DFT results

At the GGA-PBE level, Tb5Fe2Si (I4/mcm) shows a cell volume per atom of 23.4 Å3/atom. At the SevenNet-l3i5 (machine-learned potential) level, MoNbPt<sub>4</sub>W<sub>6</sub> (Pm, no. 6) shows a cell volume per atom of 16.1 Å3/atom. According to DFT-LDA, HfO<sub>4</sub>V (Pmc2<sub>1</sub>, no. 26) (-0.5% uniaxial strain along [001]) has a cell volume per atom of 16.7 Å3/atom. According to GGA-PBEsol, HfSi<sub>2</sub>Ti (Pmc2<sub>1</sub>, no. 26) (-2% uniaxial strain along [010]) has a cell volume per atom of 15.6 Å3/atom. At the GGA-PBEsol level, AgO<sub>3</sub>W (Pm-3m, no. 221) shows a cell volume per atom of 11.8 Å3/atom. At the GGA-PBE level, Cr<sub>4</sub>Si<sub>5</sub>Ti<sub>2</sub> (Ibam, no. 72) shows a cell volume per atom of 12.7 Å3/atom. At the PET-MAD-S 1.6+D3(BJ) (machine-learned potential) level, CdHgTe<sub>2</sub> (P3m1, no. 156) (+1% biaxial strain in the (0001) plane) shows a cell volume per atom of 35.2 Å3/atom. At the PET-OMAD-S+D3(BJ) (machine-learned potential) level, TaMo2ReS8 (tantalum molybdenum rhenium sulfide) (Pmm2) ((010) biaxial strain, ε = -1.5%) shows a cell volume per atom of 16.1 Å3/atom. According to DFT-LDA, Cr<sub>3</sub>Li<sub>4</sub>NiO<sub>8</sub> (R-3m, no. 166) (remark: not the ground state) has a cell volume per atom of 8.2 Å3/atom. At the GGA-PBE level, Li2NaPb (Fm-3m) shows a cell volume per atom of 21.8 Å3/atom. Experimentally, unstrained InN (P63mc) has a volume of 15.39 Å³/atom (diffraction). At the PET-OMat-S (machine-learned potential) level, zincblende InN (+1.5% uniaxial strain along [110]) shows a cell volume per atom of 16.2 Å3/atom. At the GGA-PBE level, HfIn<sub>2</sub>Si<sub>2</sub>Ti (P-3m1, no. 164) shows a cell volume per atom of 18.6 Å3/atom.